Compound, Symmetry, Functional, Shear modulus [GPa], Young's modulus [GPa], experiment
MnFe4Si3, "Cmcm, #63", r²SCAN, 94, 239, -
Zn2H2O, "I-4m2, #119", r²SCAN, 19, 45, -
LiHgAl3Si3O12, "P6_3, #173", r²SCAN, 34, 84, -
Pt2BiSb, "Pbcm, #57", r²SCAN+rVV10, 34, 93, -
ScNiB4, "Pbam, #55", r²SCAN, 155, 376, -
Tc5FeRh2, "Amm2, #38", r²SCAN, 148, 377, -
NaCaMgCo2Ge2, "P4/nmm, #129", GGA-PBEsol, 25, 59, -
MnAu6Al2, "C2/m, #12", r²SCAN, 32, 88, -
Ta6Ga2Ge9As, "C2, #5", r²SCAN, 116, 281, -
Ta6Nb5V3B8C8, "Cm, #8", r²SCAN, 223, 539, -
AcSn3, "P6_3/mmc, #194", r²SCAN, 19, 50, -
Sc2MgC, "R-3m, #166", r²SCAN, 44, 108, -
Ni2Zn3Sn, Fd-3m, r²SCAN+rVV10, 22, 63, -
AlHf3N5, "P-31m, #162", r²SCAN, 51, 136, -
FePt2Zn, "P4/mmm, #123", r²SCAN, 83, 220, -
BaRe2P2, "I4/mmm, #139", r²SCAN, 30, 83, -
KCuZrTeSe2, "P2_1/m, #11", r²SCAN, 18, 46, -
WNi12Sn2Te2, "Amm2, #38", GGA-PBEsol, 51, 129, -
Mg2AlNbO6, "R3, #146", LDA, 93, 239, -
Ca3Cd2As2Se2, Pnnm, r²SCAN, 23, 59, -
Y6Hf12Ga4N9, "C2/m, #12", GGA-PBEsol, 103, 253, -
Nb2O5, "P4_2/m, #84", r²SCAN, 34, 82, "Nb2O5 (P2/m): shear modulus 58.5 GPa (polycrystal, 295 K, sonic resonance); Nb2O5 (phase not stated): Young's modulus 150 GPa (ceramic, 293 K, hot pressed, approximate)"
Mg2GaGe2P5, "C222_1, #20", r²SCAN, 39, 100, -
CdSnAs2, "Pbam, #55", r²SCAN+rVV10, 20, 51, CdSnAs2 (I-42d): Young's modulus 75.3 GPa